| compound | symmetry | system | expt. | functional | remark | result |
|---|---|---|---|---|---|---|
| tetragonal CdScSe2 | #123 | - | - | MS1 | - | density of electronic states g(E) within roughly 0.2 eV on either side of the Fermi level 0.469 states/eV per atom; average Fermi velocity 5.749 10⁵ m/s |
| antiperovskite Sc3InN | Pm-3m | -3% uniaxial strain along [111], other dimensions held | - | PET-MAD-S 1.6 (machine-learned potential) | - | strain energy per atom 10.36 meV/atom; uniaxial stress (tension positive) -6.497 GPa |
| orthorhombic Ta2Ti2CN | #44 | - | - | GGA-PBEsol | - | V/N 13.2 Å³ per atom |
| rock-salt InP | Fm-3m | - | InP (F-43m): volume = 25.03 Å³/atom (diffraction) | SG4 | - | V/N 20.1 Å³ per atom |
| rock-salt NbC | Fm-3m | -1% biaxial strain in the (110) plane | - | r²SCAN | - | density of electronic states g(E) within roughly 0.2 eV on either side of the Fermi level 0.346 states/eV per atom; average Fermi velocity 8.474 10⁵ m/s; orientationally averaged unscreened plasma frequency 7.733 eV; directionally averaged resistivity–mean free path product 7.111 10⁻¹⁶ Ω m²; strain energy per atom 4.416 meV/atom; average in-plane stress (tensile positive) -6.467 GPa |
| hexagonal HfZrCSb | #186 | - | - | AM05 | - | density of electronic states g(E) within roughly 0.2 eV on either side of the Fermi level 0.470 states/eV per atom |
| tetragonal LaYCu2 | #123 | - | - | r²SCAN | - | c-axis resistivity–mean free path product 14.64 10⁻¹⁶ Ω m² |
| hexagonal Ti2CuPdGa2 | #187 | - | - | vdW-DF3-opt1 | - | V/N 14.5 Å³ per atom |
| CdAsP | C2 | - | - | GGA-PBEsol | - | elastic-constant Debye temperature TD 250.1 K |
| BiSbTe | C2/m | at 1 GPa | - | rVV10 | - | density of electronic states g(E) within roughly 0.2 eV on either side of the Fermi level 0.216 states/eV per atom |
| cubic MgTiRhIn | #216 | same cell size and shape as MgTiRhAl | - | r²SCAN | without LO-TO splitting | highest optical phonon frequency at Γ 355 1/cm |
| monoclinic ScVO4 | #13 | - | - | GGA-PBEsol | - | transverse wave speed cT in a polycrystalline solid 3.570 km s⁻¹; elastic-constant Debye temperature TD 553.3 K |